Simulation summary

With PET-OMAD-S (machine-learned potential), we obtain for VN [Fm-3m, No. 225] (pressure: 9 GPa) a shear modulus (VRH average) of 158.1 GPa, a VRH-averaged elastic modulus E of 411.7 GPa, an elastic stiffness coefficient c11 of 697.3 GPa, an elastic stiffness coefficient c12 of 170.1 GPa, an elastic stiffness coefficient c44 of 110.9 GPa and a Poisson's ratio (Hill) of 0.302. When VN (Fm-3m) is measured, the C11 is 533 GPa (film, line-focus acoustic microscopy), the C12 is 135 GPa (film, line-focus acoustic microscopy), the C44 is 133 GPa (film, line-focus acoustic microscopy) and the Poisson's ratio is 0.256 (film, VRH average of measured elastic constants). When VN (NaCl type, Fm-3m) at ambient pressure is measured, the shear modulus is 142 GPa and the Young's modulus is 357 GPa.

With DFT (r2SCAN), we obtain for TiVO4 [I41md, No. 109] a mean density of states in a window of roughly ±0.4 eV centred on E_F of 0.283 states/eV per atom, a spin polarization around the Fermi energy of 99.64 % and a largest atomic spin magnetic moment of 1.036 μ_B.

With DFT (LDA), we obtain for Ce2SnS5 [Pbam] (+0.5% biaxial strain in the (100) plane) a volume per atom of 20 Å^3/atom.

Calculations on MoVS4 [P-6m2, No. 187] (uniaxial [1-100] strain of +2%) with DFT (LDA) yield a magnetic moment per atom of 0.0 Bohr magnetons per atom.